DFT results

When Pb2Cd2SeTe3 (I4/mmm) (on the lattice of Sn2Cd2SeTe3) is calculated with HSE06, the density of states N(E) averaged over approximately EF ± 0.2 eV is 0.139 states/eV per atom.

We ran HSE06 on Hf2ZrVN4 (Pmmm) (at 3 GPa) and found that its density of states N(E) averaged over approximately EF ± 0.2 eV is 0.190 states/eV per atom, its DOS spin polarization near EF is -16.72 % and its highest spin magnetic moment among all atomic sites is 2.076 μB.

When L21 TaCo2Al (+2% biaxial strain in the (110) plane) is calculated with r2SCAN, the density of states N(E) averaged over approximately EF ± 0.2 eV is 0.205 states/eV per atom, the mean Fermi velocity ⟨vF⟩ is 4.839 10⁵ m/s, the DOS spin polarization near EF is 99.99 % and the highest spin magnetic moment among all atomic sites is 1.171 μB. In the lab, unstrained TaCo2Al (Fm-3m) shows an ordered moment of 0.75 μB (for Co).

When TaPtSi (F-43m) is calculated with r2SCAN+rVV10, the density of states N(E) averaged over approximately EF ± 0.2 eV is 1.183 states/eV per atom, the mean Fermi velocity ⟨vF⟩ is 2.696 10⁵ m/s and the total energy with respect to the Pnma structure is 412.6 meV atom⁻¹.

When Cs2Ru4As3P (Amm2) is calculated with rev-vdW-DF2, the density of states N(E) averaged over approximately EF ± 0.2 eV is 0.564 states/eV per atom.

When CaCuAsF (P4/nmm) (+1% uniaxial strain along [100], other dimensions held) is calculated with PBEsol, the density of states N(E) averaged over approximately EF ± 0.2 eV is 0.411 states/eV per atom, the strain-induced change in total energy is 0.727 meV atom⁻¹ and the longitudinal stress in uniaxial tension (+) or compression (−) is 1.034 GPa.

When NiCuAl2 (Imm2) (+1% biaxial strain in the (001) plane) is calculated with PBEsol, the density of states N(E) averaged over approximately EF ± 0.2 eV is 0.386 states/eV per atom, the mean Fermi velocity ⟨vF⟩ is 6.657 10⁵ m/s, the strain-induced change in total energy is 1.930 meV atom⁻¹ and the mean in-plane stress (negative in compression) is 2.477 GPa.

We ran HSE06 on SrLi2Au2Al2 (R-3m) (on the lattice of SrMg2Au2Al2) and found that its density of states N(E) averaged over approximately EF ± 0.2 eV is 0.415 states/eV per atom, its polycrystalline shear modulus in the Voigt-Reuss-Hill approximation is 8.79 GPa, its Young's modulus E in the Hill approximation is 23.99 GPa, its elastic tensor component C11 is 83.05 GPa, its elastic tensor component C12 is 40.19 GPa and its elastic tensor component C13 is 17.73 GPa.

We ran PBEsol on Ca2VO4 (I4/mmm) (on the lattice of Sr2VO4) and found that its density of states N(E) averaged over approximately EF ± 0.2 eV is 0.311 states/eV per atom, its DOS spin polarization near EF is 83.61 % and its highest spin magnetic moment among all atomic sites is 0.606 μB.

We ran BLYP on BaScCoO6 (P312) and found that its density of states N(E) averaged over approximately EF ± 0.2 eV is 0.639 states/eV per atom, its DOS spin polarization near EF is -99.93 % and its highest spin magnetic moment among all atomic sites is 1.430 μB.

When FeCo5 (Cmmm) is calculated with r2SCAN, the density of states N(E) averaged over approximately EF ± 0.2 eV is 0.601 states/eV per atom, the DOS spin polarization near EF is -58.53 %, the polycrystalline shear modulus in the Voigt-Reuss-Hill approximation is 81.66 GPa, the Young's modulus E in the Hill approximation is 216.5 GPa, the highest spin magnetic moment among all atomic sites is 2.962 μB and the Poisson's ratio (Hill) is 0.326.

We ran HSEsol on Re3Si (Fm-3m) (on the lattice of Ti3Si) and found that its density of states N(E) averaged over approximately EF ± 0.2 eV is 0.609 states/eV per atom.

When Ta2Mn4GeSi (P4/mmm) is calculated with BEEF-vdW, the density of states N(E) averaged over approximately EF ± 0.2 eV is 0.878 states/eV per atom and the highest spin magnetic moment among all atomic sites is 0.443 μB.

When PbS2 (P4/nmm) (on the lattice of NpS2) is calculated with HSE06, the density of states N(E) averaged over approximately EF ± 0.2 eV is 0.551 states/eV per atom.

We ran r2SCAN on L10 CoPt (P4/mmm) and found that its density of states N(E) averaged over approximately EF ± 0.2 eV is 0.754 states/eV per atom, its mean Fermi velocity ⟨vF⟩ is 4.518 10⁵ m/s, its DOS spin polarization near EF is -60.70 % and its highest spin magnetic moment among all atomic sites is 2.164 μB. Measurements on it find an ordered moment of 1.7 μB (for Co, on a powder).

When NaIn2LaP2 (P-3m1) (on the lattice of NaLi2LaP2) is calculated with vdW-DF2, the density of states N(E) averaged over approximately EF ± 0.2 eV is 0.341 states/eV per atom.